DFT results

We ran r2SCAN+D4 on tetragonal Ag2Hg3I8 in P-42m, #111 and found that its computed band-gap energy is 1.67 eV.
We ran r2SCAN meta-GGA on hexagonal LaZr4Zn8 in P6/mmm, #191 and found that its density is 7.16 g/cm^3, its cohesive energy is 3.27 eV atom⁻¹ and its density of states at the Fermi level is 0.64 per eV per atom.
When tetragonal UCoP2 in P4/nmm, #129 is calculated with r2SCAN meta-GGA, the largest atom-resolved magnetic moment is 2.04 μ_B, the magnetisation μ_0M is 0.47 T, the magnitude of the spin polarization at the Fermi level is 70 % and the energetic preference for ferromagnetism over the lowest-lying alternative ordering is 6 meV per magnetic atom.
We ran r2SCAN+rVV10 on monoclinic Rh2SbTe2 in C2/m, #12 and found that its net magnetic moment μ is 0.00 μB per atom.
When quartz-type BPO4 in P3121 is calculated with r2SCAN meta-GGA, the density is 3.06 g/cm^3, the decomposition energy (negative if stable) is 28 meV/atom and the cohesive energy is 5.91 eV atom⁻¹. As measured, BPO4 (P3121) has a density of 3.05 g/cm³ (high-pressure trigonal, quartz form, experimental density).
When orthorhombic V5OsBeSi in Pmm2, #25 is calculated with r2SCAN meta-GGA, the formation energy per atom is -0.40 eV atom⁻¹.
We ran r2SCAN+U on MnRuO3 in Pnma and found that its mean atomic volume is 10.4 Å^3/atom.
When orthorhombic SrNi5GaP2 in Cmcm, #63 is calculated with r2SCAN meta-GGA, the density is 6.75 g/cm^3, the cohesive energy is 4.50 eV atom⁻¹ and the density of states at the Fermi level is 0.51 per eV per atom.
When orthorhombic CeCr2B6 in Immm, #71 is calculated with r2SCAN meta-GGA, the bulk modulus B is 249 GPa.
We ran DFT (PBE) on hexagonal PbF2 in P63/mmc, #194 and found that its formation energy per atom is -2.22 eV atom⁻¹. Experiment gives PbF2 (phase not stated) a formation enthalpy of -158.5 kcal/mol (single crystal, 298 K).
When rhombohedral Ni2ScSbO6 in R3, #146 is calculated with r2SCAN+rVV10, the density is 5.89 g/cm^3, the decomposition energy (negative if stable) is 1 meV/atom and the cohesive energy is 5.45 eV atom⁻¹.
When tetragonal Cr3N2 in I4/mmm, #139 (treated as non-magnetic) is calculated with DFT (PBE), the bulk modulus B is 289 GPa.
We ran r2SCAN+rVV10 on orthorhombic BaHgSe2 in Pmc21, #26 and found that its computed band-gap energy is 1.16 eV. Experimentally, it has a band gap of 1.56 eV (optical diffuse reflectance spectroscopy).
We ran r2SCAN meta-GGA on double perovskite NaLa2TaO6 and found that its net magnetic moment μ is 0.00 μB per atom.
We ran r2SCAN meta-GGA on tetragonal Sr2MgMn2Sb2O2 in I4/mmm, #139 and found that its net magnetic moment μ is 0.00 μB per atom.
We ran DD-r2SCANH on trigonal KLiBeF4 in P31c, #159 and found that its computed band-gap energy is 13.63 eV.
We ran r2SCANh on rhombohedral KRuO3 in R-3, #148 and found that its computed band-gap energy is 1.94 eV.
When tetragonal Ac2NiAlO6 in I4/mmm, #139 (u: 12.0, double counting: following, kelvin: 600) is calculated with PBEsol+DMFT at 600 K with U = 12 eV, the magnetic-ion character at the poorer band edge in DMFT, set to 0 if gapless or if a wide band determines the gap is 0.0 %.
We ran r2SCAN meta-GGA on monoclinic Na2AgBiO4 in P2/c, #13 and found that its formation energy per atom is -1.15 eV atom⁻¹.
When Sr(N3)2 in Fd-3m is calculated with r2SCAN meta-GGA, the density is 0.48 g/cm^3, the decomposition energy (negative if stable) is 218 meV/atom and the cohesive energy is 4.42 eV atom⁻¹. Measurements on Sr(N3)2 (Fddd) find a density of 2.73 g/cm³.
When hexagonal SrNb3O6 in P6322, #182 (treated as non-magnetic) is calculated with r2SCAN meta-GGA, the mean atomic volume is 14.3 Å^3/atom.
When YFe2Ni2 in I4/mmm is calculated with DFT (PBE), the formation energy per atom is -0.10 eV atom⁻¹.
We ran r2SCAN meta-GGA on tetragonal BaAgO2 in P4/mmm, #123 (remark: the crystal is unstable) and found that its O2 release energy is -0.26 eV per molecule.
When monoclinic CrNbV2O8 in Cm, #8 is calculated with r2SCAN+U, the net magnetic moment μ is 0.42 μB per atom.